Crystal	Space group	System	Method	Remark	ε(0)	observed
HfTiSn2C4	P3m1, no. 156	biaxially strained by -2% in the (11-20) plane	DFT-PBEsol	doubtful	18.6	-
CaZnOS	P63mc	+1.5% uniaxial strain along [11-20]	DFT-r2SCAN	-	10.5	-
Ba2Sr2Ti2Se5S3	P1	-	DFT-PBEsol	-	15.2	-
NaAgCaPbCl6	R3, no. 146	-	DFT-r2SCAN	-	9.4	-
CsLuO2	P6_3/mmc, no. 194	-	DFT-r2SCAN	-	16.8	-
RbMgAgTe2	I-4m2	+0.5% uniaxial strain along [001]	DFT-PBEsol	-	11.5	-
LaIn2AuO6	P-1	-	DFT-PBEsol	-	15.4	-
Ga2O3	Pbcn	+1% biaxial strain in the (100) plane	DFT-PBEsol	-	16.8	unstrained Ga2O3 (β, monoclinic, C2/m): static permittivity = 10
ferroelectric lithium tantalate	R3c, no. 161	biaxially strained by +1.6% in the (10-10) plane	DFT-r2SCAN	doubtful: two programs disagree under PBEsol	37.3	unstrained LiTaO3 (trigonal, R3c): static permittivity = 43 (single crystal)
ZnO	R3m	-	DFT-r2SCAN	doubtful	9.1	ZnO (P63mc): static permittivity = 8.8 (longitudinal-mode transducer)
Na2HgSnS4	I-4, no. 82	-	DFT-r2SCAN	-	10.0	-
AgBSSe	I2_12_12_1, no. 24	-	DFT-PBEsol	-	11.0	-
Cs2PdH4	P4_2/mnm, no. 136	uniaxially strained by +3.6% along [001]	DFT-PBEsol	-	6.3	-
NaAl2S3I	Cm, no. 8	biaxially strained by -2.25% in the (001) plane, cell otherwise fixed	DFT-PBEsol	-	7.0	-
RbTlBa2Br6	R3	on the lattice of KTlBa2Br6	DFT-PBEsol	-	7.0	-
Ca2SnPtO6	C2/m, no. 12	-	DFT-PBEsol	-	13.0	-
Cu2HfBr6	R-3, no. 148	-	DFT-PBEsol	-	10.5	-
Al2WO6	P-31m, no. 162	biaxially strained by -2.4% in the (0001) plane	DFT-r2SCAN	-	21.3	-
MgV2S6	C2/m, no. 12	biaxially strained by +1.5% in the (001) plane	DFT-PBEsol	doubtful	19.3	-
KRbMgZn2Se4	Cm, no. 8	-	DFT-PBEsol	-	14.5	-
MgZn3Se3Te	Amm2, no. 38	-	DFT-r2SCAN	-	9.1	-
Cd5S2Te3	I-4m2	-	DFT-r2SCAN	doubtful	10.5	-
ilmenite-type zinc metatitanate	-	biaxially strained by +1.2% in the (0001) plane	DFT-r2SCAN	-	26.5	unstrained ZnTiO3 (R-3): static permittivity = 21 (ceramic, microwave frequency)
NaSrAlH6	F-43m, no. 216	-	DFT-PBEsol	-	11.1	-
potassium dichloroiodate(I)	P6_3/mmc, no. 194	-	DFT-PBEsol	-	5.6	-
hexagonal perovskite Ba5Ta4O15	-	biaxially strained by +2% in the (0001) plane	DFT-r2SCAN	-	66.3	unstrained Ba5Ta4O15 (P-3m1): static permittivity = 30.2 (powder, microwave dielectric resonator)
H4PbNCl3	R3, no. 146	strained +2.25% in shear between [1-100] and [0001]	DFT-r2SCAN	-	16.5	-
Rh2SbAsSe2	P2_1, no. 4	-	DFT-PBEsol	doubtful	28.5	-
Cs2PdBr4	I4/mmm	on the lattice of Rb2PdBr4	DFT-PBEsol	-	4.8	-
Ge3PO4F3	P1	-	DFT-r2SCAN	-	8.7	-
CdAl4As4S	R3m, no. 160	-	DFT-r2SCAN	-	10.1	-
titania(B)	-	uniaxially strained by +1% along [001]	DFT-r2SCAN	-	29.4	unstrained TiO2 (rutile, P42/mnm): static permittivity = 100 (298 K)